Calculated properties

With AM05, we obtain for epsilon-nickel nitride an average DOS within approximately ±0.2 eV of the Fermi level of 0.587 states/eV per atom.

Calculations on Co2Ni2SiGe3 in Pm with MACE-MPA-0 (machine-learned potential) yield an enthalpy of formation of -0.33 eV per atom.

With MACE-MPA-0+D3(BJ) (machine-learned potential), we obtain for MgGeN2 in R-3m (+2% biaxial strain in the (0001) plane, other dimensions held) (remark: without LO-TO splitting) a highest Γ-point phonon frequency of 609 cm^-1.

With rSCAN, we obtain for CrMn2AlN in P4/mmm a total magnetic moment per atom of 0.72 μ_B/atom.

With rSCAN, we obtain for α-iron trifluoride a total magnetic moment per atom of 0.00 μ_B/atom.

Calculations on zinc-blende scandium mononitride with PBEsol yield a relative energy (rocksalt phase = 0) of 385.8 meV atom⁻¹.

Calculations on MgCd2HgTe4 in Cm with MACE-MPA-0+D3(BJ) (machine-learned potential) (remark: without LO-TO splitting) yield a highest Γ-point phonon frequency of 238 cm^-1.

Calculations on ScInAlN3 in P3m1 with GW (G₀W₀@PBE) yield a calculated band-gap energy of 2.72 eV.

With PW91, we obtain for ordered Al0.5Ga1.5O3 in Cm an average electron effective mass of 0.26 mₑ.

With PW91, we obtain for ScGaAl2N4 in Pm a calculated direct gap Eg,dir of 3.315 eV.

With HSE06, we obtain for antimony in R-3 a calculated band-gap energy of 0.00 eV. In the lab, Sb (amorphous) shows a band gap of 0.1 eV.

Calculations on tungsten disulphide in P4_2/mnm (on the lattice of SnS2) with LDA yield an average DOS within approximately ±0.2 eV of the Fermi level of 1.412 states/eV per atom.

Calculations on 1T-hafnium disulphide (+2.25% shear strain between [1-100] and [0001]) with GW (G₀W₀@PBE) yield a calculated direct gap Eg,dir of 2.795 eV.

Calculations on LaBiAl2O6 in P4_2/mcm (-3% biaxial strain in the (001) plane, other dimensions held) with r2SCAN yield an average nearest-neighbour interatomic distance of 1.980 Å, a minimum distance from Bi to its nearest neighbors of 2.461 Å and a maximum first-shell bond length around bismuth of 2.828 Å.

With PBEsol, we obtain for TaVRu2 in P4/mmm a volume per atom of 14.3 A^3/atom.

With PET-MAD-S 1.6 (machine-learned potential), we obtain for ordered Ba0.5Sr0.5Pt5 in P6/mmm (+2% biaxial strain in the (0001) plane) a strain energy of 10.05 meV atom⁻¹ and an avg. in-plane stress (+ = tension) of 4.083 GPa.

Calculations on NiPt in Pm-3m with MEAM (force field) yield a volume per atom of 12.8 A^3/atom.

Calculations on MgCu2-type ZrZn2 with PBE yield a cell parameter a of 7.401 Å, a density of 7.273 g/cc and an average nearest-neighbour interatomic distance of 2.767 Å. As measured, ZrZn2 (Fd-3m) has a = 7.394 Å (MgCu2 type (C15)) and a density of 7.16 g/cm³ (cubic).

With PET-OMat-S (machine-learned potential), we obtain for InTiAs2 in P3m1 a G_VRH of 7.90 GPa, a polycrystalline Young's modulus (Hill) of 22.56 GPa, an elastic stiffness coefficient c11 of 72.55 GPa, an elastic stiffness coefficient c12 of 53.21 GPa, an elastic stiffness coefficient c13 of 47.61 GPa and an elastic stiffness coefficient c33 of 51.34 GPa.

Calculations on MnFeCoNi in P2/m (-1.5% biaxial strain in the (001) plane) with MEAM (force field) yield a volume per atom of 11.3 A^3/atom.

With PET-MAD-S 1.6 (machine-learned potential), we obtain for D022 niobium trialuminide (remark: without LO-TO splitting) a highest Γ-point phonon frequency of 348 cm^-1.

Calculations on aluminium tantalate in P-4m2 with PBEsol (remark: doubtful) yield an average electron effective mass of 0.79 mₑ.

Calculations on silver monoxide in P4_2/mmc (+0.8% biaxial strain in the (001) plane) with r2SCAN yield a lowest Γ-point phonon frequency excluding acoustic modes (imaginary reported as negative) of 117.0 cm^-1.

With PET-MAD-S 1.6 (machine-learned potential), we obtain for InGa3Al2N6 in Cm a lowest Γ-point phonon frequency excluding acoustic modes (imaginary reported as negative) of 113.3 cm^-1.

Calculations on ordered CdTe0.5Se0.5 in P-4m2 with r2SCAN yield an orientationally averaged effective hole mass (harmonic average) of 0.215 mₑ.

With PBE+D3(BJ), we obtain for WSSe in P-6m2 (-3% biaxial strain in the (0001) plane) a cell parameter a of 3.119 Å, a c of 12.60 Å, a density of 9.227 g/cc, an average nearest-neighbour interatomic distance of 2.456 Å, a minimum distance from S to its nearest neighbors of 2.401 Å and a maximum first-shell bond length around sulfur of 2.401 Å.

With PBE, we obtain for HoNi2GeSi in P4/nmm a cell parameter a of 3.974 Å and a c of 9.681 Å.

Calculations on HfNb2TiO8 in Cmm2 (+1.5% biaxial strain in the (010) plane) with LAK yield a total magnetic moment per atom of 0.17 μ_B/atom.

Calculations on trigonal tellurium in P3_221 (-1.5% biaxial strain in the (0001) plane) with PBE+D3(BJ) yield a cell parameter a of 4.245 Å, a c of 6.044 Å, a density of 6.739 g/cc, an average nearest-neighbour interatomic distance of 2.923 Å, a minimum distance from Te to its nearest neighbors of 2.923 Å and a maximum first-shell bond length around tellurium of 2.923 Å. Measurements on unstrained Te (P3221) find a = 4.456, c = 5.928 Å (293 K, selected value from a critical compilation). Measurements on unstrained Te (metallic, P3121) find a density of 6.25 g/cm³ (293 K).

Calculations on fcc yttrium trihydride (-1.2% biaxial strain in the (001) plane) with AM05 yield an average DOS within approximately ±0.2 eV of the Fermi level of 0.085 states/eV per atom, a strain energy of -0.131 meV atom⁻¹ and an avg. in-plane stress (+ = tension) of -0.100 GPa.

With PBEsol, we obtain for CaMnPb in P4/nmm (remark: not the ground state) a volume per atom of 24.8 A^3/atom.

Calculations on cubic SrHfO3 in Pm-3m with PBEsol yield an enthalpy of formation of -3.37 eV per atom. Experimentally, SrHfO3 (Pnma) has a formation enthalpy of -426.26 kcal/mol (298 K).